{"compound": "barium orthostannate", "space_group": "No. 139", "method": "PET-MAD-S 1.6 (machine-learned potential)", "volume [Å^3/atom]": 16.4, "expt.": "volume 16.17 Å³/atom (diffraction)"}
{"compound": "Sn2GeTe3", "space_group": "No. 164", "system": "+0.8% axial strain in the [1-100] direction", "method": "PET-OMat-S (machine-learned potential)", "volume [Å^3/atom]": 30.9}
{"compound": "Cd2SnGeO6", "space_group": "R3", "method": "r2SCAN", "volume [Å^3/atom]": 11.3}
{"compound": "TaRuIrCo intermetallic", "space_group": "No. 47", "system": "-1% (100) biaxial strain", "method": "PET-OMat-S (machine-learned potential)", "volume [Å^3/atom]": 13.9}
{"compound": "cadmium manganese oxide CdMn3O7", "space_group": "No. 148", "method": "PBE+U", "volume [Å^3/atom]": 12.5}
{"compound": "scandium aluminate", "space_group": "No. 155", "method": "r2SCAN", "volume [Å^3/atom]": 10.1, "expt.": "ScAlO3 (Pnma): volume 9.30 Å³/atom (293 K, diffraction)"}
{"compound": "Na5LiSe6", "space_group": "P-62m", "system": "at 4.5 GPa", "method": "PET-MAD-S 1.6 (machine-learned potential)", "volume [Å^3/atom]": 21.9}
{"compound": "Al3Ni", "space_group": "Pm-3m", "method": "PBE+SOC", "volume [Å^3/atom]": 14.2}
{"compound": "SnSi2", "space_group": "I-4m2", "system": "-1.6% biaxial strain in the (110) plane", "method": "r2SCAN", "volume [Å^3/atom]": 24.1}
{"compound": "Ga2SeS", "space_group": "No. 187", "system": "+1% axial strain in the [1-100] direction", "method": "PET-OMAD-S+D3(BJ) (machine-learned potential)", "volume [Å^3/atom]": 21.7}
{"compound": "A15 Nb3Ga", "space_group": "Pm-3n", "system": "-3% uniaxial strain along [001]", "method": "PBE", "volume [Å^3/atom]": 17.1, "expt.": "unstrained Nb3Ga (Pm-3n): volume 17.21 Å³/atom (diffraction)"}
{"compound": "Ac2ZnPb intermetallic", "space_group": "No. 225", "method": "PBEsol", "volume [Å^3/atom]": 31.7}
{"compound": "hafnium tin sulfide HfSn3S8", "space_group": "No. 166", "system": "+1.5% (0001) biaxial strain", "method": "PET-OMAD-S (machine-learned potential)", "volume [Å^3/atom]": 23.4}
{"compound": "Sr3Mn2SbO8", "space_group": "No. 25", "method": "PBE+U", "volume [Å^3/atom]": 13.6}
{"compound": "tungsten molybdenum carbide WMoC2", "space_group": "No. 25", "system": "-1.6% axial strain in the [010] direction", "method": "SevenNet-0 (machine-learned potential)", "volume [Å^3/atom]": 10.5}
{"compound": "ThCr2Si2-type LaCo2P2", "system": "moments aligned ferromagnetically", "method": "PBE", "volume [Å^3/atom]": 16.1}
{"compound": "IrAgCu intermetallic", "space_group": "No. 156", "method": "PET-OMat-S (machine-learned potential)", "volume [Å^3/atom]": 14.6}
{"compound": "Cd2SSe", "space_group": "No. 160", "system": "at a pressure of 3 GPa", "method": "PBE", "volume [Å^3/atom]": 26.4}
{"compound": "yttrium nickel germanide YNi2Ge2", "space_group": "No. 139", "method": "PBE", "volume [Å^3/atom]": 16.3}
{"compound": "vanadium ruthenium iridium oxide VRu2IrO8", "space_group": "No. 35", "method": "LDA", "volume [Å^3/atom]": 10.0}
{"compound": "rutile vanadium dioxide", "system": "+1.2% (110) biaxial strain", "method": "PBEsol", "volume [Å^3/atom]": 9.8, "expt.": "unstrained VO2 (P42/mnm): volume 9.77 Å³/atom (diffraction)"}
{"compound": "antiperovskite Cr3GaN", "system": "-1% (001) biaxial strain", "method": "PBEsol", "volume [Å^3/atom]": 10.6}
{"compound": "AgIn", "space_group": "R-3m", "system": "+2% biaxial strain in the (0001) plane", "method": "PBEsol", "volume [Å^3/atom]": 20.5}
{"compound": "molybdenum iron cobalt boride Mo4FeCoB4", "space_group": "No. 83", "system": "-1% (110) biaxial strain", "method": "MACE-MPA-0 (machine-learned potential)", "volume [Å^3/atom]": 10.2}
{"compound": "GeSi11", "space_group": "P-4m2", "system": "+2.4% biaxial strain in the (001) plane", "method": "GFN1-xTB (tight binding)", "volume [Å^3/atom]": 22.7}
{"compound": "high tridymite (silica)", "method": "LDA", "volume [Å^3/atom]": 16.9, "expt.": "volume 15.23 Å³/atom (diffraction)"}
{"compound": "cubic germanium telluride", "method": "PBE", "volume [Å^3/atom]": 27.4, "expt.": "volume 26.81 Å³/atom (diffraction)"}
{"compound": "β-K2CO3", "space_group": "C2/c", "system": "+0.5% uniaxial strain along [010]", "method": "r2SCAN", "volume [Å^3/atom]": 15.5, "expt.": "unstrained K2CO3 (P21/c): volume 15.71 Å³/atom (diffraction)"}
{"compound": "K2SnO2", "space_group": "Immm", "method": "PBEsol", "volume [Å^3/atom]": 20.2}
{"compound": "CdAs2", "space_group": "I4122", "system": "+1% biaxial strain in the (001) plane", "method": "CHGNet 0.3.0 (machine-learned potential)", "volume [Å^3/atom]": 26.4}
{"compound": "LuYZrTa intermetallic", "space_group": "No. 25", "system": "at a pressure of 2 GPa", "method": "SevenNet-l3i5 (machine-learned potential)", "volume [Å^3/atom]": 24.2}
{"compound": "zirconium carbide", "space_group": "No. 186", "method": "PBEsol", "volume [Å^3/atom]": 16.0, "expt.": "ZrC (Fm-3m): volume 12.98 Å³/atom (298 K, diffraction)"}